Ga5YN6 [Cm]; DFT (PBEsol); density: 5.848 g/cm³; mean distance to the nearest neighbour: 1.962 Å; lattice constant a: 12.01 Å; lattice constant b: 3.276 Å; lattice constant c: 7.782 Å; β of the conventional cell: 104.7 °
AlFe₃O₆ [R3]; DFT (PBEsol); density: 5.112 g/cm³; mean distance to the nearest neighbour: 1.893 Å; lattice constant a: 4.916 Å; lattice constant c: 13.53 Å; mean distance from the Al site to its 6 nearest neighbours: 1.918 Å
B-tantalum pentoxide [C2/c]; DFT (r2SCAN); density: 8.714 g/cm³; mean distance to the nearest neighbour: 1.896 Å; lattice constant a: 12.85 Å; lattice constant b: 4.873 Å; lattice constant c: 5.542 Å; β of the conventional cell: 103.8 °; vs experiment: a = 12.785, b = 4.854, c = 5.528 Å (X-ray powder diffraction, on the paper's own axes); Ta2O5 (phase not stated): density = 7.93 g/cm³ (298 K)
yttrium oxytungstate (Y₂WO₆) [Cmce]; DFT (r2SCAN); density: 6.509 g/cm³; mean distance to the nearest neighbour: 2.025 Å; lattice constant a: 5.391 Å; lattice constant b: 16.19 Å; lattice constant c: 5.350 Å; mean distance from the Y site to its 5 nearest neighbours: 2.224 Å; vs experiment: Y2WO6 (P21/m): density = 6630 kg/m³
Ag [Fm-3m]; DFT-LDA; density: 11.17 g/cm³; mean distance to the nearest neighbour: 2.831 Å; lattice constant a: 4.003 Å; shortest distance from Ag to another atom: 2.831 Å; vs experiment: density = 10.5 g/cm³ (pure), a = 4.09 Å (fcc)
In₂NAs [R3m]; DFT (PBE); density: 5.946 g/cm³; mean distance to the nearest neighbour: 2.348 Å; lattice constant a: 3.937 Å; lattice constant c: 39.77 Å; mean distance from the N site to its 4 nearest neighbours: 2.303 Å
MoC₂ [I4/mmm]; DFT (PBEsol); density: 7.355 g/cm³; mean distance to the nearest neighbour: 1.672 Å; lattice constant a: 3.046 Å; lattice constant c: 5.839 Å; mean distance from the C site to its 10 nearest neighbours: 2.322 Å
InAgO [Cmme]; DFT (r2SCAN); density: 6.901 g/cm³; mean distance to the nearest neighbour: 2.151 Å; lattice constant a: 6.295 Å; lattice constant b: 8.567 Å; lattice constant c: 4.261 Å; mean distance from the Ag site to its 2 nearest neighbours: 2.091 Å
MoZr2TiSi8 [Amm2]; DFT (r2SCAN); density: 4.954 g/cm³; mean distance to the nearest neighbour: 2.525 Å; lattice constant a: 7.215 Å; lattice constant b: 3.597 Å; lattice constant c: 14.23 Å; mean distance from the Mo site to its 10 nearest neighbours: 2.676 Å
Cs₂Ag₂Br₅I [Fmm2]; DFT (PBE); density: 4.553 g/cm³; lattice constant a: 11.52 Å; lattice constant b: 11.54 Å; lattice constant c: 11.06 Å
antimony trisulfide (Sb₂S₃) [C2/m]; r2SCAN+D3(BJ); density: 4.443 g/cm³; mean distance to the nearest neighbour: 2.483 Å; lattice constant a: 14.35 Å; lattice constant b: 3.787 Å; lattice constant c: 9.430 Å; β of the conventional cell: 97.50 °; vs experiment: Sb2S3 (Pnma): density = 4.6 g/cm³ (293 K)
LaLuTi2O6 [I-42m]; DFT (r2SCAN); density: 7.200 g/cm³; mean distance to the nearest neighbour: 2.073 Å; lattice constant a: 5.434 Å; lattice constant c: 7.899 Å; mean distance from the Ti site to its 6 nearest neighbours: 1.991 Å
MnPtSb [P-43m]; DFT (PBEsol); density: 10.37 g/cm³; mean distance to the nearest neighbour: 2.645 Å; lattice constant a: 6.198 Å; vs experiment: MnPtSb (C1b, F-43m): density = 10.38 g/cm³ (slowly cooled from 850 C, ordered)
CdPbSSe [R3m]; DFT (PBE); density: 5.542 g/cm³; mean distance to the nearest neighbour: 2.697 Å; lattice constant a: 4.260 Å; lattice constant c: 24.63 Å; mean distance from the Pb site to its 4 nearest neighbours: 2.963 Å
Ba₂TiPbO₆ [Fm3̄m]; DFT (PBEsol); density: 7.451 g/cm³; mean distance to the nearest neighbour: 2.169 Å; mean distance from the Ti site to its 6 nearest neighbours: 1.958 Å
Li₃SbNi₂O₆ [C2/c]; DFT (PBE); density: 4.997 g/cm³; mean distance to the nearest neighbour: 2.008 Å; lattice constant a: 9.979 Å; lattice constant b: 9.077 Å; lattice constant c: 5.264 Å; β of the conventional cell: 97.11 °